Simulation summary

## NiRu$_{3}$ (Pmm2, No. 25)
DFT-PBEsol results
density of states within about 0.2 eV of the Fermi level: 1.000 states/eV per atom
mean Fermi velocity: 3.567 10⁵ m/s
shear modulus (Hill average): 152.7 GPa
Young's modulus (Hill average): 394.9 GPa
Poisson's ratio (Hill average): 0.293
longitudinal speed of sound in a polycrystal: 6.636 km/s

## CuFSSr (P4/nmm, No. 129)
BLYP+D3(BJ) results
calculated smallest direct gap: 1.920 eV
experimental value: band gap = 3.1 eV

## BaIrO$_{6}$Rh (P$\bar{3}$1m, No. 162)
hybrid DFT (HSE06) results
calculated band gap: 0.00 eV

## F$_{6}$Re (P$\bar{3}$1m, No. 162)
rev-vdW-DF2 results
largest spin moment on one atom: 0.782 μB